DFT results

With SevenNet-l3i5 (machine-learned potential), we obtain for a (110)-oriented tetragonal Al₄ZnNi surface (space group I4₁/amd) (10.2 Å film) a surface energy of 1.1 J/m2.
With PET-OMat-S (machine-learned potential), we obtain for a (100)-oriented tetragonal Cs₂SCl₄Br₂ surface (space group I4/mmm) (11.1 Å film) a surface energy of 0.1 J/m2.
With PBEsol, we obtain for the (10-10) surface of MgAu4Zn2Al (space group R-3m) (3.9 Å film) a work function of 4.3 eV.
Calculations on substitutional Mg on the Sc site (MgSc) (site 2 of 2) in tetragonal Pd₅ZrSc₄ (space group P4/mmm) (25% Mg) with r2SCAN yield a density of states within about 0.4 eV of the Fermi level of 0.656 states/eV per atom.
With r2SCAN+SOC, we obtain for orthorhombic Ti₂Hf₃C₅ (space group Immm) a density of states within about 0.4 eV of the Fermi level of 0.132 states/eV per atom.
Calculations on a 2D sheet of monoclinic Sn₂TaSe₆ (space group C2/m) (1 layer) with r2SCAN+D3(BJ) yield a mean distance to the nearest neighbour of 2.632 Å, a height between the outermost atoms of 3.230 Å, a lattice constant a of 3.696 Å and a lattice constant b of 20.19 Å.
With MS-PBEl, we obtain for trigonal VHf₂N₃ (space group P3̄m1) (remark: doubtful) a density of states within about 0.4 eV of the Fermi level of 0.509 states/eV per atom.
Calculations on substitutional Ni on the Au site (NiAu) in orthorhombic gold(I) iodide (space group Fddd) (1 in 16) with LDA (remark: doubtful) yield a calculated widest gap near the Fermi level of 1.144 eV.
Calculations on a (111)-oriented face-centered cubic palladium surface (17.9 Å film) with optB88-vdW yield a work function of 5.4 eV. Measurements on it find a work function of 5.67 eV ((111) face, from a review of measurements).
With OFR2, we obtain for substitutional Si on the As site (SiAs) (site 2 of 2) in rhombohedral B₅P₂As₂Sb (space group R3m) (1 in 6) a calculated widest gap near the Fermi level of 0.571 eV and a calculated gap between filled and empty levels of 0.000 eV.
Calculations on monoclinic Pt₂IrRuLa₈ (space group P2/m) with HSE06 yield a density of states within about 0.4 eV of the Fermi level of 0.752 states/eV per atom.
With HSE06, we obtain for a (101̄0)-oriented trigonal Al₅Co surface (space group P3̄m1) (9.7 Å film) a net moment of 0.2 μB/atom.
Calculations on substitutional Sb on the Te site (SbTe) in orthorhombic AgLaSrSTe₂ (space group Cmcm) (1 in 12) with PBEsol (remark: doubtful) yield a net spin moment of the cell of 0.228 μB and a largest spin moment on one atom of 0.055 μB.
Calculations on substitutional Sb on the Nb site (SbNb) (site 2 of 2) in trigonal MoNb₂SnS₈ (space group P3m1) (1 in 6) with r2SCAN+D3(BJ) (remark: doubtful) yield a net spin moment of the cell of 2.694 μB.
Calculations on a (101)-oriented tetragonal Ga₄Rh₅Ti surface (space group P4/mmm) (11.5 Å film) with r2SCAN+D3(BJ)-ATM yield a calculated band gap of 0.0 eV.
With PET-OMat-S (machine-learned potential), we obtain for a neutral Zn-on-Sc antisite (4-fold site) in Sc2ZnO4 (space group R3m) (28-atom cell, from the pure elements) a defect formation energy of 6.3 eV.
With r2SCAN, we obtain for a neutral As-on-In antisite (AsIn) (next to 3 As and 1 P) in orthorhombic Ga₂In₅P₂As₅ (space group Imm2) (28-atom cell, from the pure elements) (remark: doubtful: it includes the strain energy of another functional's geometry) a defect formation energy of 2.1 eV.
With r2SCAN, we obtain for a (11-20) film of LaTaSi3 (about 9 Å thick (on the ordered crystal's own axes), with Ge for the outermost Si) a work function of 4.3 eV.
Calculations on monoclinic V₄Ga₃InO₁₆ (space group C2) with PBEsol+DMFT yield a largest lasting moment of a d shell in the paramagnet of 0.057 μB and a largest instantaneous moment of a d shell of 1.452 μB.
Calculations on a neutral Sb-on-Rh antisite (SbRh) (11-fold site) in hexagonal Rh₆SrSbAs₃ (space group P6̄m2) (33-atom cell) with r2SCAN yield a density of states within about 0.4 eV of the Fermi level of 0.492 states/eV per atom.
Calculations on orthorhombic PtNi₃La₂Si₂Ge₂ (space group I2₁2₁2₁) with HSE06 yield a density of states within about 0.4 eV of the Fermi level of 0.429 states/eV per atom and an energy of mixing from La2Ni3PtGe4 and La2Ni3PtSi4 in the P-4m2 structure of 2.686 meV/atom.
With PBEsol, we obtain for a (001) thin film of ZrCr₂S₄ (about 11 Å thick (on the ordered crystal's own axes)) a lattice constant a of 3.427 Å, a lattice constant b of 13.09 Å, a mean distance to the nearest neighbour of 2.384 Å and a height between the outermost atoms of 8.692 Å.
With PBEsol, we obtain for cubic RuCa₂H₆ (space group Fm3̄m) a volume of 10 Å³/atom.
Calculations on a (112̄0)-oriented hexagonal BiBaLi surface (space group P6₃/mmc) (9.9 Å film) with HSE06 yield a calculated band gap of 0.9 eV.
Calculations on a (112̄0)-oriented trigonal CrMo₂VN₄ surface (space group P3m1) (4.2 Å film) with PBEsol yield a work function of 4.1 eV.
With r2SCAN, we obtain for a (101̄0)-oriented hexagonal Al₃NiPt₂Hf₃ surface (space group P6̄2m) (18.3 Å film) a mean distance to the nearest neighbour of 2.604 Å, a distance between the film's outermost nuclei of 16.80 Å and a shortest distance between two atoms of 2.439 Å.
Calculations on rhombohedral Pd₃Rh₂ (space group R3̄m) with PET-OMat-S (machine-learned potential) (remark: without LO-TO splitting) yield a top optical phonon of 231 cm-1.
With N12, we obtain for a neutral missing Ir atom (VIr) (14-fold site) in tetragonal Ir₅Sc₂P₂ (space group P4/mmm) (36-atom cell) a density of states within about 0.4 eV of the Fermi level of 0.391 states/eV per atom.
With PBEsol, we obtain for monoclinic Ga₂AlIr₂La₂ (space group Cm) a calculated band gap of 0.0 eV.
With rev-vdW-DF2, we obtain for a (0001)-oriented rhombohedral Al₄Ir₂Mn surface (space group R3̄m) (20.1 Å film) a work function of 4.3 eV.
With r2SCAN+rVV10, we obtain for a neutral Co vacancy (site 3 of 4) in TiTa2NbCo8 (space group Pmm2) (24-atom cell, from the pure elements) (remark: doubtful: it includes the strain energy of another functional's geometry) a defect formation energy of 2.3 eV.
Calculations on a (100) thin film of GaZn₂AgS₄ (about 11 Å thick ({110} on the underlying tetragonal axes), with O for the outermost S) with r2SCAN yield an ionization energy of 6.7 eV.